Computed values

Cl$_{3}$Co in C2/m, freestanding sheet, 3 layers by rVV10 -> cleavage energy 0.3 J m-2
AsHfPd in P-62m, (10-10) facet, 23.0 Å film by r2SCAN -> electronic DOS in a window of about ±0.2 eV centered on the Fermi energy 0.578 states/eV per atom
ScSbSe2Te, neutral Te-on-Sb antisite (site 3 of 3) in a sheet, 30-atom cell by HSE06 (remark: doubtful) -> net μ$_{spin}$ per cell 0.000 Bohr magnetons, maximum spin magnetic moment on a single atom 0.000 Bohr magnetons
AsNi$_{2}$Se$_{2}$ in P6$_{3}$/mmc, freestanding sheet, 2 layers by PBEsol+DMFT -> largest persistent d-electron local moment in the paramagnet 0.072 Bohr magnetons, largest equal-time local magnetic moment of any d shell 1.044 Bohr magnetons, quasi-particle mass in units of the bare band mass 1.170
GeNSr$_{2}$Zn in P2$_{1}$/m, (010) facet, 9.4 Å film by HSE06 -> electronic DOS in a window of about ±0.2 eV centered on the Fermi energy 0.518 states/eV per atom
HfO$_{3}$Sr in Pnma, bismuth on the hafnium site, 1 in 8 by TM -> calculated maximum gap around the Fermi energy 2.110 eV, calculated energy gap between occupied and unoccupied states 0.000 eV [expt.: HfO3Sr (Pnma): band gap 6.1 eV (film, spectroscopic ellipsometry)]
As3Se4 in R-3m, sheet, 2 layers by HISS -> calculated energy band gap 0.0 eV
FePdNi3 in P-1, (001) surface, 10.7 Å film by PBEsol -> electron work function 4.5 eV
Hf$_{2}$Pt$_{9}$Sc in P4/mmm, yttrium on the hafnium site, 1 in 8 by PET-OMAD-S (machine-learned potential) -> energy of substitution 0.4 eV
Cu5Zn6 in Immm by PET-OMAD-S (machine-learned potential) -> volume per atom 13 Å³ per atom
AlHf$_{2}$ in I4/mcm by HSE06 -> electronic DOS in a window of about ±0.4 eV centered on the Fermi energy 0.717 states/eV per atom
La$_{2}$Ni$_{3}$Ru in R-3m by r2SCAN -> electronic DOS in a window of about ±0.4 eV centered on the Fermi energy 0.757 states/eV per atom
FeNi6 in R-3, (11-20) surface, 9.8 Å film by EAM (force field) -> E$_{surf}$ 2.0 J m-2
CoCu$_{5}$Ni$_{4}$ in C2/m by EAM (force field) -> volume per atom 11 Å³ per atom
UNi$_4$Zn in F$\bar{4}$3m, lithium substitutional on zinc, substituted fraction x = 1/4 by PET-OMat-S (machine-learned potential) -> energy of substitution 0.3 eV
rock-salt CZr, cerium on the zirconium site, 1 in 16 by optB88-vdW -> electronic DOS in a window of about ±0.4 eV centered on the Fermi energy 0.186 states/eV per atom